r²SCAN+U predicts that CoFeO(BO3) warwickite [Pnma] has a volume per atom of 9.8 Å^3/atom.
r2SCAN meta-GGA predicts that Y5Zn2In [I4/mcm] has a volume per atom of 26.7 Å^3/atom.
r²SCAN+rVV10 predicts that Li4Sc3NpTe8 [R-3m] has a volume per atom of 26.8 Å^3/atom.
r2SCAN meta-GGA predicts that KBaAu2H6 [C2/c] has a volume per atom of 15.5 Å^3/atom.
r2SCAN meta-GGA gives CaRhO3 [P6322, no. 182] a volume per atom of 13.4 Å^3/atom.
r2SCAN meta-GGA gives Pb6In10S21 [C2/m, no. 12] a volume per atom of 23.0 Å^3/atom. Experiment gives Pb6In10S21 (C2/m) a volume of 22.65 Å³/atom (diffraction).
r2SCAN meta-GGA gives La6AuAl2 [P-62m, no. 189] a volume per atom of 30.9 Å^3/atom.
r2SCAN meta-GGA predicts that Y2Ir4AlSi3 [P-4m2] has a volume per atom of 16.8 Å^3/atom.
r²SCAN+rVV10 predicts that Y8AuGe3Te4 [R-3m, no. 166] has a volume per atom of 27.3 Å^3/atom.
r²SCAN+rVV10 gives C15HClF10N2O2 [Cmc21] a volume per atom of 12.2 Å^3/atom.
r2SCAN meta-GGA gives Ti8In [I4/mmm, no. 139] a volume per atom of 17.8 Å^3/atom.
r2SCAN meta-GGA predicts that Ba3Pd2Ag3 [Cmcm, no. 63] has a volume per atom of 29.9 Å^3/atom.
r²SCAN+rVV10 predicts that MnNbS4 [C2/m, no. 12] has a volume per atom of 19.4 Å^3/atom.
r2SCAN meta-GGA predicts that BaNiRhSn2 [I-4m2, no. 119] has a volume per atom of 24.1 Å^3/atom.
r2SCAN meta-GGA gives CeEuV2O8 [I-4m2] a volume per atom of 14.3 Å^3/atom.
r2SCAN meta-GGA predicts that Na4Pm3ErS8 [R-3m, no. 166] has a volume per atom of 23.6 Å^3/atom.
r²SCAN+rVV10 predicts that TbUSe4 [C2/m] has a volume per atom of 29.9 Å^3/atom.
r²SCAN+rVV10 gives AgAl2Se4 [I-4, no. 82] a volume per atom of 25.0 Å^3/atom.
r2SCAN meta-GGA gives Ca8LaPt6 [R-3, no. 148] a volume per atom of 25.5 Å^3/atom.
r²SCAN+rVV10 predicts that RaGdCuSe3 [Cmcm, no. 63] has a volume per atom of 26.7 Å^3/atom.
r2SCAN meta-GGA gives Hf3VZn8 [R3m, no. 160] a volume per atom of 15.6 Å^3/atom.
r2SCAN meta-GGA gives Ta5Ru6In [P2/m, no. 10] a volume per atom of 15.8 Å^3/atom.
r2SCAN meta-GGA gives SrAg5Ga7 [Imm2] a volume per atom of 18.6 Å^3/atom.
r²SCAN+rVV10 gives FrY5Te8 [C2/m, no. 12] a volume per atom of 36.7 Å^3/atom.